DFT results

When Sr4GeO6 (space group R-3c) is calculated with HSE06, the formation energy is -2.5 eV per atom. When Sr4Mn3O8Cl2 (space group I4/mmm) is calculated with r2SCAN, the formation energy is -2.7 eV per atom. We ran r2SCAN on CsBiTa2O7 (space group Amm2) and found that its r2SCAN-calculated ε_inf is 4.16. In the lab, Tl3TaS4 (I-43m) shows a band gap of 2.6 eV and a band gap of 2.7 eV (optical absorption edge). When Tl3TaS4 (space group I-43m) is calculated with HSEsol, the calculated min. direct gap is 3.19 eV, the calculated electronic band gap Eg with SOC included is 2.59 eV, the theoretical density is 6.89 g/cm^3 and the energy relative to competing phases is -24 meV atom⁻¹. We ran r2SCAN+U+rVV10 on CoCr2Br6 (space group Pnnm) and found that its magnetic moment per atom is 0.6 μB per atom. When β-silver sulfide bromide is calculated with DD-r2SCANH with spin-orbit coupling, the bandgap difference (lowest direct − fundamental, DD-r2SCANH) is 0.79 eV. When lead metastannate (space group Fd-3m) is calculated with r2SCAN, the formation energy is -1.5 eV per atom. When LaBC5 (space group I-4m2) is calculated with r2SCAN, the formation energy is 0.8 eV per atom. When BaNiC2 (space group P4/nmm) is calculated with r2SCAN+rVV10, the B0 is 66 GPa. When LaCo2 (space group I4_1/amd) is calculated with r2SCAN, the volume per atom is 19 Å^3/atom. We ran r2SCAN+U on Na3LiFe4O8 (space group P4_332) and found that its formation energy is -1.8 eV per atom. When MgV7O8 (space group Fm-3m) is calculated with r2SCAN, the volume per atom is 10 Å^3/atom. As measured, WB (β, orthorhombic Bf CrB-type, Cmcm) has a Young's modulus of 608 GPa. When tungsten monoboride (space group Pnma) is calculated with PBE, the G is 141 GPa and the E-modulus is 371 GPa. When Cs2U3Ti2O13 (space group R-3m) is calculated with r2SCAN+U, the theoretical density is 5.69 g/cm^3 and the energy relative to competing phases is 53 meV atom⁻¹. When V2SbO6 (space group P4_2/mnm) is calculated with r2SCAN, the magnetic moment per atom is 0.3 μB per atom. When Rb2RaBr4 (space group I-42d) is calculated with r2SCAN+rVV10, the magnetic moment per atom is 0.0 μB per atom.